Calculated properties

formula, space group, observed, theory, volume [Å³/atom]
indium niobium sulfide InNb6S8, No. 147, -, r2SCAN, 18
BaLaScZrO6, No. 12, -, LDA, 13
FeCoBeAl intermetallic, No. 99, -, r2SCAN, 11
BaLa2S4, I-42d, -, r2SCAN, 26
Ag2In2TeS3, No. 5, -, r²SCAN+rVV10, 26
silver rhodium sulfide AgRhS2, No. 166, -, HSE06, 19
europium tantalum tungsten sulfide EuTa2WS6, No. 174, -, r2SCAN, 21
ordered Hg0.5Zn0.5S, No. 160, -, r²SCAN+rVV10, 22
PoTe3O12, R-3, -, r2SCAN, 12
BaPdS2, Cmcm, -, r²SCAN+rVV10, 25
germania, No. 15, GeO2 (P42/mnm): volume = 9.23 Å³/atom (diffraction), r2SCAN, 13
magnesium titanium nitride Mg3Ti4N7, No. 12, -, r2SCAN, 10